Formula; Space group; Method; Result; expt.
orthorhombic SrHfO3; Pnma, orthorhombic; PBE; total magnetic moment per atom 0.00 μ_B/atom; -
RbFeF3; P-1; r2SCAN+U; "maximum local magnetic moment 3.44 μ_B; volume magnetization μ0M 0.30 T; energy of the lowest non-ferromagnetic order relative to the ferromagnetic state -18 meV per magnetic atom"; "RbFeF3 (Pm-3m): ordered moment = 4.6 μB (for Fe); RbFeF3 (phase not stated): saturation moment per atom = 0.103 μB (1.46 K, weak spontaneous moment)"
BaY2F8; C2/m; HSE06; calculated energy band gap 9.54 eV; -
trigonal Cs2HgSn; P3121, trigonal; r2SCAN; "calculated density 4.67 g cm⁻³; cohesive energy 1.56 eV atom⁻¹"; -
Hg3WO6; P-1; r2SCAN+rVV10; ΔEf -1.17 eV atom⁻¹; -
triclinic AlNbSe4I4; P-1, triclinic; r2SCAN+rVV10; mean atomic volume 35.0 Å3/atom; -
Li2SrSiO4; I-42m; DD-r2SCANH with spin-orbit coupling; difference between the lowest direct and fundamental band gaps (E_dir − Eg) in DD-r2SCANH 0.46 eV; -
tetragonal Ba3O(CO4); I4/mcm, tetragonal; r2SCAN; mean atomic volume 15.4 Å3/atom; -
Y2Mn3S6; C2/m; r2SCAN; total magnetic moment per atom 0.00 μ_B/atom; -
trigonal MnSe; P-3m1, trigonal; r2SCAN+rVV10; ΔEf -0.86 eV atom⁻¹; MnSe (Fm-3m): formation enthalpy = -154.9 kJ/mol
orthorhombic Li2CrCl2F2; Fdd2, orthorhombic; r2SCAN+U; calculated minimum direct energy gap 2.11 eV; -
layered LiCrO2; R-3m; HSE06; calculated energy band gap 5.01 eV; -
trigonal Li2ZrN2; P-3m1, trigonal; r2SCAN; "shear modulus 122 GPa; Young modulus 285 GPa"; -
tetragonal CaLaF5; I41md, tetragonal; HSE06; calculated energy band gap 8.94 eV; -
LiEuAs; Pnma; r2SCAN; "maximum local magnetic moment 6.86 μ_B; volume magnetization μ0M 1.24 T; absolute value of the spin polarization at EF 100 %; energy of the lowest non-ferromagnetic order relative to the ferromagnetic state 15 meV per magnetic atom"; -
Sr2YNbO6; Fm-3m; HSE06; calculated minimum direct energy gap 4.53 eV; Sr2YNbO6 (P21/c): band gap = 3.9 eV (powder, diffuse reflectance)